DFT results

[r2SCAN+rVV10] AlPGeS (P3m1): V/N = 22 Å³/atom
[DFT-PBEsol] strontium magnesium tungsten oxide (Sr2MgWO6) (P-1) (remark: without LO-TO splitting): highest optical phonon frequency at Γ = 836 cm^-1; vs lab value: Sr2MgWO6 (I4/m): highest zone-centre phonon = 857 cm⁻¹ (powder, Raman)
[DFT-PBEsol] LaLuCu2O2Te2 (P4mm) (remark: without LO-TO splitting): highest optical phonon frequency at Γ = 454 cm^-1
[DFT-r2SCAN] ScMo5 (P4/mmm): density of states N(E) averaged over approximately EF ± 0.4 eV = 0.777 states/eV per atom
[DFT-HSE06] bismuth scandium aluminum oxide (Bi2ScAlO6) (R3), +0.75% biaxial strain in the (0001) plane: calculated bandgap energy = 4.2 eV
[HISS+SOC] ordered Mo0.75W0.25O3 (P1), -1.5% biaxial strain in the (001) plane: calculated bandgap energy = 3.6 eV
[DFT-HSE06] NbW3 intermetallic (Immm), at 4 GPa: density of states N(E) averaged over approximately EF ± 0.2 eV = 0.302 states/eV per atom, Fermi-surface average of vF = 9.161 10⁵ m/s
[PET-MAD-S 1.6 (machine-learned potential)] InAl3Sb2As2 (P3m1) (remark: without LO-TO splitting): highest optical phonon frequency at Γ = 361 cm^-1
[DFT (LDA)] tantalum tin selenide (TaSn3Se8) (P2/m) (remark: doubtful: it includes the strain energy of another functional's geometry): formation enthalpy = -0.4 eV/atom
[PET-OMat-S (machine-learned potential)] Ti3In intermetallic (P4/mmm): formation enthalpy = -0.1 eV/atom
[DFT-HSE06] CsNaGe2F6 (Pm) (remark: without LO-TO splitting): highest optical phonon frequency at Γ = 568 cm^-1
[DFT-PBEsol] K2FBr (R-3m): calculated min. direct gap = 4.040 eV